Computed values

| crystal | symmetry | case | functional | computed band-gap energy [eV] | experiment |
|---|---|---|---|---|---|
| SrHgO₂ | R3̄m | - | r2SCAN | 2.69 | - |
| RbTlI2 | R-3m | - | N12-SX | 3.89 | - |
| Ga2Al3As3Sb2 | I-4m2 | - | PBEsol | 0.74 | - |
| Co₃Si | I4/mmm | (100) surface, 7.1 Å thin film | HSE06 | 0.00 | bulk Co3Si (phase not stated): band gap = 0 eV (metallic, no gap) |
| Zn₂CdTe₃ | Cmc2₁ | (100) surface, 6.6 Å thin film | r²SCAN+rVV10 | 2.43 | - |
| Li₄OBr₂ | I4/mmm | (100) surface, 3.9 Å thin film | WC | 3.88 | - |
| Cs2Zn3Cd5P2As4 | Fmm2 | - | HSE06 | 0.86 | - |
| Y₄AsTe₃ | I4/mmm | (100) surface, 15.0 Å thin film | r²SCAN+SOC | 0.00 | - |
| SrSiAs₂O₈ | C2/m | (100) surface, 3.9 Å thin film | PBEsol | 0.53 | - |
| Sr₂Au₂Bi | P4/mbm | - | HSEsol+SOC | 0.00 | - |
| iron monostannide | - | (101̄1)-oriented slab, approximately 8 Å thick, with Ge on the outermost Sn sites | HSE06 | 0.00 | - |
| CaBi₂O₄ | Fdd2 | (010) surface, 6.0 Å thin film | HSE06 | 3.54 | - |
| gallium antimonate | C2/m | - | DD-PBE0 | 3.99 | - |
| Ni₄AgAl₅ | P4/mmm | (110) surface, 4.1 Å thin film | HSE03 | 0.00 | - |
| SnGe₄Si | I4̄m2 | - | HSE06 | 0.65 | - |
| Li₂SnS₂Se | Cmc2₁ | - | TM | 2.40 | - |
| V₂Pt | I4/mmm | - | HSE06 | 0.00 | - |
| AgZnGa | P3m1 | (112̄0) surface, 7.3 Å thin film | r2SCAN | 0.00 | - |
| BaAuSn | P6̄m2 | (112̄0) surface, 4.9 Å thin film | SG4 | 0.00 | - |
| La₃Au₂As₄ | - | (010)-oriented slab, slab thickness of about 8 Å, indexed in the ordered cell, As atoms nearest the surface replaced with P | PBEsol | 0.00 | - |
| ZrTaSi | P4/nmm | (100) surface, 9.5 Å film | HSE06 | 0.00 | - |
| Zr₂AlN | R3̄m | - | optB88-vdW | 0.00 | - |
| Rh2PtIn | I4/mmm | (100) surface, 4.0 Å film | HSE06 | 0.00 | - |
| CaSb | P6₃/mmc | (112̄0) surface, 14.2 Å thin film | HSE06 | 0.00 | - |
| Ta₂Rh₃ | Fdd2 | (100) surface, 9.4 Å thin film | PBEsol | 0.00 | - |
| BaMgZnGa₂ | I4̄m2 | (100) surface, 9.1 Å thin film | v2-sregTM | 0.00 | - |
| CuP₂BiSe₆ | R3̄ | two-dimensional structure, 1 monolayer | HSEsol | 2.28 | bulk CuP2BiSe6 (P-31c): band gap = 1.2 eV (powder, 295 K, diffuse reflectance) |
| CeAgSi₂ | Cmcm | - | r2SCAN | 0.00 | - |
| Ca₅PdAg₄ | P4/mmm | (101) surface, 7.1 Å thin film | HISS | 0.00 | - |
| Ta₅WRu₄ | P4/mmm | (110) surface, 6.8 Å thin film | PBEsol+DMFT | 0.00 | - |
| PbB₂Se₄ | I422 | - | r²SCAN+rVV10 | 2.21 | - |
| Ga2GeSe | I-42d | - | OFR2 | 0.46 | - |